At the PET-OMat-S (machine-learned potential) level, rhombohedral Sc₄SeTe₂ in R-3m, #166 (-0.5% biaxial strain in the (11-20) plane) shows an atomic volume of 24.5 Å³/atom.

According to vdW-DF2, cubic PtIr in Pm-3m, #221 has an atomic volume of 16.8 Å³/atom.

At the r2SCAN level, rhombohedral Cr₂MnSiSe₆ in R3, #146 (-2% biaxial strain in the (0001) plane) shows an atomic volume of 20.1 Å³/atom.

According to PET-OMAD-S (machine-learned potential), Cs2TlScCl6 in P4/mmm has an atomic volume of 32.2 Å³/atom.

At the PBEsol level, Ti2Ag in I4/mmm (+0.75% uniaxial strain along [100]) shows an atomic volume of 16.6 Å³/atom.

According to PET-OMat-S (machine-learned potential), rhombohedral AlAgBa₂ in R3m, #160 has an atomic volume of 42.9 Å³/atom.

At the HSE06 level, rhombohedral Hg₂Mg₂SSe₃ in R3m, #160 shows an atomic volume of 27.0 Å³/atom.

According to PBEsol, orthorhombic IrCo₅Ti₆ in Immm, #71 (+1% uniaxial strain along [010]) has an atomic volume of 13.1 Å³/atom.

According to vdW-DF, Zr3S2Se2Te2 in P3m1 has an atomic volume of 29.3 Å³/atom.

At the PBEsol level, Mg2Y3In in Cmmm shows an atomic volume of 26.1 Å³/atom.

According to r2SCAN, trigonal Hg₅Pb₃Te₈ in P3m1, #156 has an atomic volume of 39.6 Å³/atom.

At the r2SCAN level, MoRuGe in P-6m2 shows an atomic volume of 14.5 Å³/atom.

According to r²SCAN-L, orthorhombic Si₂CGe in Pmc2₁, #26 has an atomic volume of 15.0 Å³/atom.

According to HSE06, tetragonal CuSrSF in P4/nmm, #129 (-1.2% uniaxial strain along [001]) has an atomic volume of 16.9 Å³/atom. Measurements on unstrained CuSrSF (P4/nmm) find a volume of 16.94 Å³/atom (diffraction).

According to PBEsol, cubic PbSnCr₆ in Pm-3, #200 has an atomic volume of 13.6 Å³/atom.

According to r2SCAN, hexagonal Pb₂Ti₃Zr₃ in P-6m2, #187 has an atomic volume of 20.8 Å³/atom.

According to r2SCAN, tetragonal TiCa₂O₄ in I4/mmm, #139 (remark: doubtful: two programs disagree under PBEsol) has an atomic volume of 12.5 Å³/atom.

According to r²SCAN+rVV10, WCu8 in I4/mmm has an atomic volume of 11.9 Å³/atom.

According to PBEsol, orthorhombic In₄Te₃ in Pnnm, #58 (-3% biaxial strain in the (100) plane) has an atomic volume of 29.9 Å³/atom. As measured, unstrained In4Te3 (Pnnm) has a volume of 31.62 Å³/atom (diffraction).

At the PBEsol level, Pt5Zn3 in R-3m shows an atomic volume of 14.4 Å³/atom.

According to PBEsol, rhombohedral ZnSn₂Pb₂S₅ in R3m, #160 has an atomic volume of 22.8 Å³/atom.

At the r2SCAN level, monoclinic AuCsTeSe₂ in C2/c, #15 shows an atomic volume of 35.4 Å³/atom.

At the PBEsol level, rhombohedral Ni₅Fe₃ in R-3m, #166 shows an atomic volume of 10.7 Å³/atom.

At the PBEsol level, orthorhombic CaCu₂GeTe₄ in Ama2, #40 shows an atomic volume of 26.4 Å³/atom.